Simulation summary

- barium monogermanide (#63): PBEsol density 5.499 g/cm³, mean distance to the nearest neighbour 3.007 Å, lattice constant a 4.995 Å, lattice constant b 11.96 Å, lattice constant c 4.243 Å, mean distance from the Ge site to its 2 nearest neighbours 2.618 Å [measured: a = 5.057, b = 11.942, c = 4.299 Å (diffraction, on the paper's own axes)]
- Pt2Cu (#164): PBEsol density 17.99 g/cm³, mean distance to the nearest neighbour 2.616 Å, lattice constant a 2.714 Å, lattice constant c 6.565 Å, mean distance from the Pt site to its 12 nearest neighbours 2.723 Å
- TiWN2 (#187): PBEsol density 11.08 g/cm³, mean distance to the nearest neighbour 2.139 Å, lattice constant a 2.842 Å, lattice constant c 5.565 Å, mean distance from the Ti site to its 6 nearest neighbours 2.177 Å
- SrAl2Ge2 (#164): PBEsol density 4.202 g/cm³, mean distance to the nearest neighbour 2.672 Å, lattice constant a 4.215 Å, lattice constant c 7.369 Å, mean distance from the Sr site to its 6 nearest neighbours 3.142 Å [measured: a = 4.216, c = 7.443 Å (trigonal CaAl2Si2-type, single crystal, 200 K, single-crystal X-ray diffraction)]
- GaAl3As4 (P-43m): PBEsol density 4.066 g/cm³, mean distance to the nearest neighbour 2.461 Å, lattice constant a 5.687 Å, mean distance from the Ga site to its 4 nearest neighbours 2.470 Å
- Na2BeO2 (I4/mmm): PBEsol density 2.240 g/cm³, mean distance to the nearest neighbour 1.802 Å, lattice constant a 3.376 Å, lattice constant c 11.32 Å, mean distance from the Be site to its 2 nearest neighbours 1.440 Å
- Sm-type lithium metal: PBEsol density 0.574 g/cm³, mean distance to the nearest neighbour 3.037 Å, lattice constant a 3.037 Å, lattice constant c 22.62 Å, shortest distance from Li to another atom 3.037 Å [measured: a = 3.101, c = 22.765 Å (9-layer polytype, polycrystal, 20 K, neutron powder diffraction by Berliner et al.); Li (Im-3m): density = 0.534 g/cm³ (specific gravity)]
- ordered BeTe0.75Se0.25 (#215): PBEsol density 4.980 g/cm³, mean distance to the nearest neighbour 2.330 Å, lattice constant a 5.496 Å, mean distance from Te to its 4 nearest neighbours 2.415 Å, mean distance from Se to its 4 nearest neighbours 2.278 Å
- Na2ClF (#123): PBEsol density 2.310 g/cm³, mean distance to the nearest neighbour 2.612 Å, mean distance from Cl to its 6 nearest neighbours 2.623 Å, mean distance from F to its 6 nearest neighbours 2.623 Å
- CSi7 (#156): PBEsol density 2.480 g/cm³, mean distance to the nearest neighbour 2.179 Å, lattice constant a 3.634 Å, lattice constant c 12.21 Å, mean distance from the C site to its 4 nearest neighbours 2.103 Å
- hexagonal potassium antimonide: r2SCAN density 2.307 g/cm³, mean distance to the nearest neighbour 3.545 Å, lattice constant a 6.074 Å, lattice constant c 10.77 Å, mean distance from the K site to its first shell of neighbours 3.854 Å [measured: density = 2.36 g/cm³ (hexagonal, X-ray density), a = 6.03, c = 10.69 Å (α)]
- BeSnS2 (#156): PBEsol density 3.682 g/cm³, mean distance to the nearest neighbour 2.267 Å, lattice constant a 3.529 Å, lattice constant c 8.021 Å, mean distance from the Sn site to its 4 nearest neighbours 2.812 Å
- cubic potassium bismuthide: PBEsol density 3.471 g/cm³, mean distance to the nearest neighbour 3.701 Å, lattice constant a 8.547 Å, mean distance from the K site to its 8 nearest neighbours 3.701 Å [measured: a = 8.805 Å (HT, BiF3 type, phase stable above 673 K); K3Bi (P63/mmc): density = 2.98 g/cm³]
- L12 LuPt3 (Pm-3m): PBEsol density 19.34 g/cm³, mean distance to the nearest neighbour 2.847 Å, lattice constant a 4.027 Å, mean distance from the Lu site to its 12 nearest neighbours 2.847 Å [measured: a = 4.027 Å (diffraction)]
- Cr3Mo (#225): PBEsol density 8.546 g/cm³, mean distance to the nearest neighbour 2.514 Å, lattice constant a 5.807 Å, mean distance from Cr to its 8 nearest neighbours 2.514 Å, mean distance from Mo to its 8 nearest neighbours 2.514 Å
- ordered Ga0.5Sc0.5N (#166): PBEsol density 5.742 g/cm³, mean distance to the nearest neighbour 2.165 Å, lattice constant a 3.094 Å, lattice constant c 29.87 Å, mean distance from the Sc site to its 6 nearest neighbours 2.206 Å
- NaAsCO (R3m): r2SCAN density 1.769 g/cm³, mean distance to the nearest neighbour 1.764 Å, lattice constant a 5.065 Å, lattice constant c 15.96 Å, mean distance from the As site to its first shell of neighbours 1.758 Å
- VGeSi (P4/nmm): PBEsol density 6.265 g/cm³, mean distance to the nearest neighbour 2.576 Å, lattice constant a 3.172 Å, lattice constant c 7.990 Å, mean distance from the V site to its 10 nearest neighbours 2.612 Å
- calcium metatantalate (#162): PBEsol density 6.946 g/cm³, mean distance to the nearest neighbour 2.034 Å, lattice constant a 5.269 Å, lattice constant c 4.952 Å, mean distance from the Ta site to its 6 nearest neighbours 1.990 Å
- Ga4P3N (#215): PBEsol density 4.548 g/cm³, mean distance to the nearest neighbour 2.154 Å, lattice constant a 5.203 Å, mean distance from P to its 4 nearest neighbours 2.329 Å, mean distance from N to its 4 nearest neighbours 2.049 Å
- ordered Ga0.5Al0.5As (#166): PBEsol density 5.527 g/cm³, mean distance to the nearest neighbour 2.633 Å, lattice constant a 3.748 Å, lattice constant c 18.27 Å, mean distance from the As site to its 6 nearest neighbours 2.646 Å
- In2AlPSb2 (I-4m2): PBEsol density 4.969 g/cm³, mean distance to the nearest neighbour 2.628 Å, lattice constant a 4.369 Å, lattice constant c 18.59 Å, mean distance from the Al site to its 4 nearest neighbours 2.662 Å
- InGa2N3 (P3m1): PBEsol density 6.454 g/cm³, mean distance to the nearest neighbour 1.968 Å, lattice constant a 3.290 Å, lattice constant c 8.131 Å, mean distance from the Ga site to its 4 nearest neighbours 1.980 Å
- NaZnF3 (Pm-3m): PBEsol density 3.789 g/cm³, mean distance to the nearest neighbour 2.162 Å, lattice constant a 3.994 Å, mean distance from the Na site to its 12 nearest neighbours 2.824 Å